Simulation summary

In experiments on unstrained Cu2ZnSnSe4 (tetragonal (kesterite or stannite), I-4), the band gap is 0.93 eV (300 K, spectroscopic ellipsometry). With HSE06 hybrid DFT, we obtain for kesterite Cu2ZnSnSe4 (I-4) (+1% biaxial strain in the (100) plane) a computed lowest direct bandgap of 0.879 eV, an energy relative to the unstrained structure of 0.935 meV/atom and a direction-averaged in-plane stress σ$_{ip}$ (positive for tension) of 0.697 GPa. Calculations on Y$_6$WO$_{12}$ (R$\bar{3}$) (+2.4% strain applied along the [0001] axis) with DFT (PBEsol) (remark: without LO-TO splitting) yield a highest optical phonon frequency at Γ of 767 cm⁻¹. With DFT (PBEsol), we obtain for BiGaO$_2$S (P4mm) a bulk elastic modulus of 106 GPa. Measurements on ZrP (Fm-3m) find a volume of 18.30 Å³/atom (diffraction). Calculations on zirconium monophosphide (R3m) with r2SCAN-L yield an atomic volume of 19 Å3/atom.